| Crystal | Space group | Theory | Theoretical band gap Eg [eV] | experiment |
|---|---|---|---|---|
| hexagonal FeN | P6₃mc, hexagonal | r²SCAN | 0.79 | - |
| VO2F | P1 | r²SCAN | 1.85 | - |
| rhombohedral Bi₃GaTe₆ | R3̄m, rhombohedral | r²SCAN+rVV10 | 0.00 | - |
| hexagonal KSnAs | P6₃mc, hexagonal | r²SCAN+rVV10 | 0.73 | optical gap 0.65 eV (from a Tauc plot for an indirect gap, at an unstated temperature, by diffuse reflectance) |
| rhombohedral Sr₂MnAuTe₂F₃ | R3̄m, rhombohedral | HSE | 1.56 | - |
| (NH4)2Rb3Al4TaF22 | P1 | GW (G0W0 from r²SCAN) | 8.05 | - |
| triclinic CoAlCrBSe₆ | P1̄, triclinic | r²SCAN+rVV10 | 0.59 | - |
| monoclinic SnIrS₄ | C2/m, monoclinic | r²SCAN+rVV10 | 0.96 | - |
| CaPbO3 | Pnma | DD-r²SCANH with spin-orbit coupling | 2.24 | - |
| trigonal CuVF₃ | P3, trigonal | r²SCAN+U | 0.00 | - |
| orthorhombic Fe₂SBr₂ | Pnma, orthorhombic | r²SCAN+rVV10 | 0.28 | - |
| monoclinic LaOsO₄ | P2₁/c, monoclinic | HSE | 2.28 | - |
| monoclinic La₂Y₂MnFe₃O₁₂ | P2₁/c, monoclinic | HSE | 1.88 | - |
| orthorhombic Rb₂GeF₆ | Fdd2, orthorhombic | DD-RSH-CAM with spin-orbit coupling | 10.38 | - |
| cubic Ba₂MgMoO₆ | Fm3̄m, cubic | DD-r²SCANH with spin-orbit coupling | 4.21 | band gap 2.7 eV (powder, diffuse reflectance) |
| HfTiO4 | I41/a | HSE | 4.97 | HfTiO4 (orthorhombic, Pbcn): optical gap 3.42 eV (film, annealed, indirect allowed transition, XPS Hf:Ti 0.38:0.62, optical absorption) |